First-principles data

1. W3Mo (space group Pm-3n): DFT (PBEsol) cell volume per atom 15.9 A^3/atom
2. BaAu2Ni (space group R-3m, #166): DFT-LDA cell volume per atom 22.6 A^3/atom
3. Mn3CoB2 (space group Fmm2, #42): SevenNet-0 (machine-learned potential) cell volume per atom 8.9 A^3/atom
4. scandium vanadate (ScVO4) (space group Cmcm, #63): r2SCAN meta-GGA cell volume per atom 13.0 A^3/atom; vs lab value: ScVO4 (I41/amd): volume 11.79 Å³/atom (296 K, diffraction)
5. Lu3Sb2S (space group P-3m1, #164): DFT (PBEsol) cell volume per atom 24.1 A^3/atom
6. PdCuSn4 (space group P4/mmm, #123): MACE-MPA-0 (machine-learned potential) cell volume per atom 23.6 A^3/atom
7. Ti3Nb2Pd (space group P4/mmm, #123): r2SCAN meta-GGA cell volume per atom 16.7 A^3/atom
8. HfRu2In (space group P4/mmm, #123): mBEEF cell volume per atom 16.1 A^3/atom